At the AK13 level, Pb₆S₅Se [P-3m1] shows a computed largest eigenvalue gap in the neighborhood of the Fermi level of 1.642 eV and a computed energy gap between occupied and unoccupied states of 1.642 eV.
According to HSE06 hybrid DFT, Gd substituting for Ba in scheelite-type BaWO4 [I41/a] (25% Gd) (remark: doubtful: the cell isn't fully relaxed) has a computed largest eigenvalue gap in the neighborhood of the Fermi level of 3.689 eV, a computed energy gap between occupied and unoccupied states of 1.365 eV, a total spin moment per cell of 6 Bohr magnetons and a largest single-site spin moment (m_max) of 6.949 Bohr magnetons.
According to PBE0, AuPSe4 [P-1] has a computed largest eigenvalue gap in the neighborhood of the Fermi level of 2.343 eV and a computed energy gap between occupied and unoccupied states of 2.343 eV.
At the DSH level, LiYB4H16 [P-42m] shows a computed largest eigenvalue gap in the neighborhood of the Fermi level of 9.004 eV and a computed energy gap between occupied and unoccupied states of 9.004 eV.
According to HISS, Rb₂CoSe₂ [Ibam] (remark: not the ground state) has a computed largest eigenvalue gap in the neighborhood of the Fermi level of 3.234 eV, a computed energy gap between occupied and unoccupied states of 3.234 eV and a largest single-site spin moment (m_max) of 2.645 Bohr magnetons.
According to GW (G₀W₀@r2SCAN), Ru_Si in Si₂N₂O [Cmc2₁] (25% Ru) has a computed largest eigenvalue gap in the neighborhood of the Fermi level of 2.126 eV and a computed energy gap between occupied and unoccupied states of 2.126 eV.
At the optPBE-vdW level, C substituting for N in H4MnAs3NS6 [R3] (1 in 4) shows a computed largest eigenvalue gap in the neighborhood of the Fermi level of 0.907 eV and a computed energy gap between occupied and unoccupied states of 0.000 eV. As measured, undoped H4MnAs3NS6 (R3) has a band gap of 2.08 eV (optical absorption edge).
At the r2SCAN meta-GGA level, Al₂Te₃ [I4₁md] shows a computed largest eigenvalue gap in the neighborhood of the Fermi level of 2.107 eV and a computed energy gap between occupied and unoccupied states of 2.107 eV. When Al2Te3 (phase not stated) is measured, the band gap is 2.5 eV.
At the HSE06 hybrid DFT level, La₂ScFeO₆ [P-1] (remark: not the ground state; doubtful) shows a computed largest eigenvalue gap in the neighborhood of the Fermi level of 3.354 eV.
At the HSE06+D3(BJ) level, ordered GaTe₀.₁₂₅Se₀.₆₂₅S₀.₂₅ [P3m1] shows a computed largest eigenvalue gap in the neighborhood of the Fermi level of 1.250 eV and a computed energy gap between occupied and unoccupied states of 1.250 eV.
At the DD-r2SCANH level, BaMgLa₂O₅ [Immm] shows a computed largest eigenvalue gap in the neighborhood of the Fermi level of 4.959 eV and a computed energy gap between occupied and unoccupied states of 4.959 eV.
According to DFT (PBEsol), CsZnAs [P-6m2] has a computed largest eigenvalue gap in the neighborhood of the Fermi level of 0.352 eV and a computed energy gap between occupied and unoccupied states of 0.352 eV.
At the HSE06 hybrid DFT level, Na₂ZrF₆ [P-31m] shows a computed largest eigenvalue gap in the neighborhood of the Fermi level of 9.400 eV and a computed energy gap between occupied and unoccupied states of 9.400 eV.
At the HSE06 hybrid DFT level, neutral v_Mg (site 1 of 3) in ordered Mg₀.₆₂₅Zn₀.₃₇₅O [F222] (32-atom cell) (remark: doubtful: a hybrid seldom loses a moment, so this one has probably kept a false state from its start) shows a computed largest eigenvalue gap in the neighborhood of the Fermi level of 3.408 eV, a computed energy gap between occupied and unoccupied states of 0.000 eV, a total spin moment per cell of 0.000 Bohr magnetons and a largest single-site spin moment (m_max) of 0.283 Bohr magnetons.
At the HSE06 hybrid DFT level, Bi_Ge in Sr₃GeO₅ [P-43m] (1 in 4) (remark: doubtful) shows a computed largest eigenvalue gap in the neighborhood of the Fermi level of 1.493 eV.
According to DD-PBE0, Pb_Sb in CsCaSbCl₆ [P312] (16.7% Pb) (remark: doubtful: the k-mesh, or the interpolation on it, may be too coarse) has a computed largest eigenvalue gap in the neighborhood of the Fermi level of 4.361 eV and a computed energy gap between occupied and unoccupied states of 1.018 eV.
According to DFT (PBEsol), P_N (site 1 of 4) in Sr₂TaN₃ [C2/c] (1 in 12) has a computed largest eigenvalue gap in the neighborhood of the Fermi level of 2.050 eV and a computed energy gap between occupied and unoccupied states of 2.050 eV.
According to DD-r2SCANH, Bi substituting for S (6-fold site) in RaMg2S3 [Immm] (1 in 27) (remark: doubtful) has a computed largest eigenvalue gap in the neighborhood of the Fermi level of 1.723 eV.
At the HSE06 hybrid DFT level, Pt substituting for Ta in Ca2Ta2O7 [Fd-3m] (1 in 8) shows a computed largest eigenvalue gap in the neighborhood of the Fermi level of 3.005 eV, a total spin moment per cell of 1 Bohr magnetons and a largest single-site spin moment (m_max) of 0.245 Bohr magnetons.
At the mBEEF level, neutral v_F in Na₂ThF₆ [P-31m] (27-atom cell) shows a computed largest eigenvalue gap in the neighborhood of the Fermi level of 5.915 eV and a computed energy gap between occupied and unoccupied states of 0.639 eV.
According to HSE06 hybrid DFT, Be_As (6-fold site) in alpha-As₂Te₃ (12.5% Be) has a computed largest eigenvalue gap in the neighborhood of the Fermi level of 0.681 eV and a computed energy gap between occupied and unoccupied states of 0.000 eV. Experimentally, undoped As2Te3 (C2/m) has a band gap of 0.43 eV.
According to HSE06 hybrid DFT, a neutral V-on-Li antisite (site 5 of 5) in Li3VF6 [C2/c] (60-atom cell) (remark: doubtful) has a computed largest eigenvalue gap in the neighborhood of the Fermi level of 1.164 eV.
At the r2SCAN+rVV10 level, S_F (4-fold site) in Rb₂KMnF₆ [I4/m] (1 in 18) shows a computed largest eigenvalue gap in the neighborhood of the Fermi level of 1.334 eV and a computed energy gap between occupied and unoccupied states of 1.334 eV.
According to HSE06 hybrid DFT, Cd_In in GdInO₃ [P6₃cm] (1 in 6) has a computed largest eigenvalue gap in the neighborhood of the Fermi level of 2.579 eV, a computed energy gap between occupied and unoccupied states of 0.690 eV, a total spin moment per cell of 41 Bohr magnetons and a largest single-site spin moment (m_max) of 6.939 Bohr magnetons.
At the HSEsol level, CuGaO₂ [Pna2₁] shows a computed largest eigenvalue gap in the neighborhood of the Fermi level of 0.999 eV and a computed energy gap between occupied and unoccupied states of 0.999 eV. In experiments on CuGaO2 (Pna21), the band gap is 1.47 eV (powder, diffuse reflectance absorption edge).
According to HSE06 hybrid DFT, S substituting for Se in YSeF [Pnma] (1 in 8) has a computed largest eigenvalue gap in the neighborhood of the Fermi level of 3.403 eV and a computed energy gap between occupied and unoccupied states of 3.403 eV.
According to r2SCAN meta-GGA, Sr_Y in β-Y₂Si₂O₇ (1 in 6) has a computed largest eigenvalue gap in the neighborhood of the Fermi level of 5.297 eV and a computed energy gap between occupied and unoccupied states of 0.044 eV.
According to B3LYP, N_O in scheelite-type CaMoO₄ (12.5% N) (remark: doubtful) has a computed largest eigenvalue gap in the neighborhood of the Fermi level of 2.192 eV. In the lab, undoped CaMoO4 (I41/a) shows a band gap of 4.76 eV (single crystal, optical absorption edge).
At the HSE06 hybrid DFT level, neutral Ge_Sn (site 3 of 3) in ordered Sn₀.₅Ge₀.₅Te [C2] (36-atom cell) shows a computed largest eigenvalue gap in the neighborhood of the Fermi level of 0.517 eV and a computed energy gap between occupied and unoccupied states of 0.517 eV.
According to HSE06 hybrid DFT, Mg_Li in LiBeSb [Cmc2₁] (1 in 8) has a computed largest eigenvalue gap in the neighborhood of the Fermi level of 0.588 eV and a computed energy gap between occupied and unoccupied states of 0.000 eV.
At the HSE06 hybrid DFT level, neutral v_Zn (site 1 of 5) in HgZn₅Se₆ [P1] (24-atom cell) (remark: doubtful: the run may have ended in a false, metastable or unconverged electronic or spin state) shows a computed largest eigenvalue gap in the neighborhood of the Fermi level of 1.729 eV.
At the GW (G₀W₀@r2SCAN) level, Pb substituting for Ge in GeS2 [P42/nmc] (1 in 18) shows a computed largest eigenvalue gap in the neighborhood of the Fermi level of 1.940 eV and a computed energy gap between occupied and unoccupied states of 1.940 eV. In experiments on undoped GeS2 (phase not stated), the band gap is 3.4 eV.